First-principles data

Calculations on hexagonal vanadium tantalum carbide VTaC₂ (P6̄) ((112̄0) biaxial strain, ε = -1.2%) with GGA-PBEsol (remark: doubtful: the average over energy may be far from the value at the Fermi level itself, and can even change the other way) yield an average DOS within approximately ±0.4 eV of the Fermi level of 0.552 states/eV per atom. With LDA, we obtain for α-quartz germanium oxide (P3₁21) a cell volume per atom of 12.9 A^3/atom. Experimentally, it has a volume of 13.54 Å³/atom (298 K, diffraction). Calculations on AsRuO3 (R3m) (+0.8% biaxial strain in the (0001) plane) with LDA yield a lattice parameter a of 5.576 Å, a c-axis lattice parameter of 6.968 Å, a density ρ of 5.947 g/cm3, an average nearest-neighbour interatomic distance of 1.889 Å, a minimum distance from Ru to its nearest neighbors of 1.983 Å and a first-shell Ru bond distance (max.) of 2.038 Å. With LDA, we obtain for rock-salt zirconium mononitride an elastic constant C44 of 124.2 GPa, a polycrystalline Poisson's ratio ν (Hill average) of 0.257, a polycrystalline P-wave velocity of 8.178 km/s, a transverse wave speed c_T in a polycrystalline solid of 4.678 km/s and a Debye characteristic temperature from elastic data of 683.9 K. In the lab, it shows a C44 of 138 GPa (rock salt), a Poisson's ratio of 0.25 and a Debye temperature of 515 K (calorimetric, heat capacity). Calculations on 2H-silicon carbide (starting from the wurtzite structure) with Tersoff (force field) yield a ΔE (vs. Cm phase) of -469.1 meV atom⁻¹. With PBE+D3(BJ), we obtain for InGa3TeSe3 (P3m1) (+2% uniaxial strain along [11-20]) a cell volume per atom of 27.3 A^3/atom. With PBE0@PBE, we obtain for tetragonal rubidium potassium oxide RbKO (P4/nmm) a calculated energy gap of 3.72 eV. With GGA-PBEsol, we obtain for PbGe3 (P-4m2) (on the lattice of SnGe3) (remark: doubtful) an average DOS within approximately ±0.2 eV of the Fermi level of 0.098 states/eV per atom. Calculations on an ultrathin sheet of niobium rhenium sulfide NbReS₄ with r²SCAN yield an E_vac − E_CBM of 4.63 eV. With MACE-MPA-0 (machine-learned potential), we obtain for monoclinic TaSbO₅ (P2/m) a bulk modulus K of 176 GPa. Calculations on rhombohedral HfTiBN (R3m) with GGA-PBE yield a cell volume per atom of 11.7 A^3/atom. Calculations on cubic Co-Pt compound CoPt (Pm3̄m) with GGA-PBE (remark: doubtful) yield an average band velocity magnitude at E_F of 2.444 10⁵ m/s. Calculations on fluorite-type nickel disilicide with r²SCAN yield a bulk modulus K of 164 GPa. Calculations on monoclinic magnesium zinc oxide Mg₃Zn₅O₈ (Pm) with GGA-PBE yield a cell volume per atom of 12.9 A^3/atom. Calculations on trigonal magnesium zinc oxide Mg₂ZnO₃ (P3m1) ((0001) biaxial strain, ε = -0.8%) with mBJ yield an average electron effective mass of 0.45 m_e. With GGA-PBEsol, we obtain for trigonal Cd₄Mg₂SeS₅ (P3m1) (remark: doubtful) a direction-averaged optical dielectric constant of 5.785 and a polarization-averaged long-wavelength refractive index of 2.405. With RPBE, we obtain for monoclinic lithium tantalum oxide Li₅TaO₅ (C2/m) a calculated minimum direct band gap of 3.952 eV. With r²SCAN, we obtain for orthorhombic Fe-Pt-Ni compound Fe₂PtNi (Pmm2) ((010) biaxial strain, ε = -0.5%) a calculated energy gap of 0.00 eV. Calculations on rhombohedral platinum nickel silicide PtNi₃Si₄ (R3) with GGA-PBEsol yield an average DOS within approximately ±0.2 eV of the Fermi level of 0.372 states/eV per atom. With GGA-PBEsol, we obtain for tetragonal barium ruthenium tin oxide Ba₂RuSnO₆ (P4/mmm) (lattice parameters set to Sr₂RuSnO₆ values) a magnetic moment per atom of 0.03 μB/atom. With SevenNet-0 (machine-learned potential), we obtain for rhombohedral Ru-Co-Ag-Al compound Ru₂CoAgAl₄ (R3̄m) a frequency of the lowest Γ-point optical mode (negative values denote imaginary frequencies) of 92.45 cm⁻¹. Calculations on CsCl-type ScPt with SCAN yield a calculated energy gap of 0.00 eV. Experimentally, it has a band gap of 0 eV (CsCl type, a metal, no gap). With GW (G₀W₀@PBE), we obtain for tetragonal Zn₂SSe (P4̄m2) a calculated energy gap of 2.54 eV. With GGA-PBEsol, we obtain for olivine LMP (+1.5% [001] uniaxial strain) (remark: not the ground state) an average electron effective mass of 4.30 m_e.